Computed values

Within LAK, Ta2Nb2VN5 (P-6m2) (remark: doubtful: it includes the strain energy of another functional's geometry) is found to have a ΔH_f of -1.23 eV per atom.
Within MACE-MPA-0 (machine-learned potential), PbCd2ZnSe4 (Cm) (biaxial ε_∥ = +1.6%, (010) plane) is found to have an E_strained − E_unstrained of 2.694 meV per atom and an average in-plane normal stress (+ tensile, − compressive) of 0.892 GPa.
CrNiSn (F-43m) was studied in PET-OMat-S (machine-learned potential) (remark: not the ground state), where its longitudinal sound velocity v_l (polycrystalline) equals 3.965 km s⁻¹, its isotropic aggregate V_S equals 2.065 km s⁻¹ and its Debye temperature from elastic wave velocities equals 267.7 K.
Ta2Ru7Co (P3m1) was studied in DFT-r2SCAN, where its crystallographic density D_x equals 13.23 g/cc, its average distance from each atom to its closest neighbor equals 2.631 Å, its unit-cell edge length a equals 2.743 Å, its c equals 21.73 Å and its average Ta-site bond length (12 nearest neighbors) equals 2.774 Å.
CePtSi (I4_1md) was studied in DFT-HSE06, where its calculated VBM–CBM gap equals 0.00 eV. As measured, it has a band gap of 0 eV (a metal, no gap).
Within GW (G0W0@r²SCAN), Cd4HfSiO8 (P2/m) is found to have a calculated VBM–CBM gap of 2.54 eV.
Within HISS, rock-salt GaTe (Fm-3m) (at 4 GPa) is found to have an atomic volume of 23.3 A^3/atom. In the lab, GaTe (C2/m) at ambient pressure shows a volume of 29.94 Å³/atom (diffraction).
Within DFT (LDA), C8H6I4 (P-1) is found to have a harmonic mean of the directional hole effective masses of 1.194 mₑ.
Sn8GePb7 (P-4) was studied in DFT-r2SCAN, where its ΔH_f equals 0.12 eV per atom.
scheelite-type ZrGeO4 (under +4.5% shear between [100] and [001]) was studied in DFT-r2SCAN (remark: doubtful), where its electron band mass equals 1.00 mₑ.
Hf3Pd2Pb3 (P-62m) was studied in PET-MAD-S 1.6 (machine-learned potential), where its elastic constant C44 equals 26.69 GPa, its polycrystalline Poisson's ratio ν (Hill average) equals 0.355, its longitudinal sound velocity v_l (polycrystalline) equals 3.339 km s⁻¹, its isotropic aggregate V_S equals 1.583 km s⁻¹ and its Debye temperature from elastic wave velocities equals 191.3 K.
CrPt5 (Pm) (on the lattice of CrAu5) was studied in DFT-HSE06 (remark: doubtful: this method may have relaxed the cell to another structure than the given one), where its net magnetic moment μ equals 0.09 μ_B/atom.
HfNi2Al5 (I4/mmm) was studied in DFT-r2SCAN, where its average DOS within approximately ±0.2 eV of the Fermi level equals 0.288 states/eV per atom.
Zr5Au4Co (P4/mmm) was studied in DFT-PBEsol, where its ΔH_f equals -0.49 eV per atom.
Within DFT-PBEsol, NbPt (Pnma) is found to have a calculated VBM–CBM gap of 0.00 eV. In experiments on NbPt (phase not stated), the band gap is 0 eV (a metal, no gap).
Within PBEsol+DMFT, Fe4MnGa5 (P4/mmm) is found to have a maximum long-time d-shell magnetic moment in the paramagnetic phase of 2.311 Bohr magnetons and a largest instantaneous d-shell moment m_inst of 2.809 Bohr magnetons.
SrCoCuZn (R3m) was studied in DFT-r2SCAN, where its atomic volume equals 20.8 A^3/atom.
TaCr6Ge6 (P6/mmm) was studied in DFT-PBEsol, where its ΔH_f equals -0.12 eV per atom.
Within DFT-PBEsol, GaAlPAs (P3m1) (+3% biaxial strain in the (0001) plane, other dimensions held) (remark: doubtful) is found to have a one-third of the trace of the high-frequency dielectric tensor of 11.37 and a directionally averaged long-wavelength refractive index of 3.372.
V3Mn4Ga (Pmmm) was studied in DFT-PBEsol, where its net magnetic moment μ equals 0.22 μ_B/atom.
Within optPBE-vdW, Ag3Cd (Pm-3m) is found to have a bulk modulus of 80 GPa.
Within DFT-PBEsol, Nb2BiS6 (C2/m) (biaxial ε_∥ = -1%, (001) plane) is found to have an average DOS within approximately ±0.2 eV of the Fermi level of 0.258 states/eV per atom, an E_strained − E_unstrained of 2.125 meV per atom and an average in-plane normal stress (+ tensile, − compressive) of -1.252 GPa.
Y4LuP5 (I4/m) was studied in WC, where its average DOS within approximately ±0.2 eV of the Fermi level equals 0.113 states/eV per atom.
Within PBEsol+DMFT, Ti2CrCoPt2Al2 (F222) is found to have a calculated VBM–CBM gap of 0.00 eV.
Within r²SCAN+rVV10, Ba6Bi3S2 (I4/mmm) is found to have an average DOS within approximately ±0.4 eV of the Fermi level of 0.417 states/eV per atom.
BaSeCl (C2/m) (on the lattice of BaSCl) was studied in DFT-HSE06, where its electron band mass equals 0.85 mₑ.
Within DFT-PBEsol, andalusite (Al2SiO5) (under +1.8% shear between [100] and [001]) is found to have a harmonic mean of the directional hole effective masses of 3.068 mₑ, an E_strained − E_unstrained of 0.847 meV per atom and a σ_shear of 1.409 GPa.
Within WC, SnMoS4 (Pmma) (remark: doubtful: the cell's symmetry or starting geometry may have kept it from a lower structure) is found to have an average DOS within approximately ±0.4 eV of the Fermi level of 0.364 states/eV per atom.
CaInBr3 (R3m) was studied in G0W0+BSE, where its binding energy of the first direct exciton equals 0.599 eV, its photon energy of the first optically allowed exciton resonance equals 5.146 eV and its n(589 nm) with excitonic effects equals 1.951.
HfTiRuFe (P4mm) was studied in PET-OMat-S (machine-learned potential), where its elastic constant C44 equals 68.18 GPa, its polycrystalline Poisson's ratio ν (Hill average) equals 0.294, its longitudinal sound velocity v_l (polycrystalline) equals 5.288 km s⁻¹, its isotropic aggregate V_S equals 2.854 km s⁻¹ and its Debye temperature from elastic wave velocities equals 383.9 K.
Within PBEsol+D3(BJ), Ba2ZnO3 (Immm) (uniaxially strained by +2% along [100]) is found to have a calculated E_g^dir of 0.823 eV.
Within PET-OMAD-S (machine-learned potential), wurtz-stannite Cu2HgSiSe4 is found to have an atomic volume of 22.0 A^3/atom.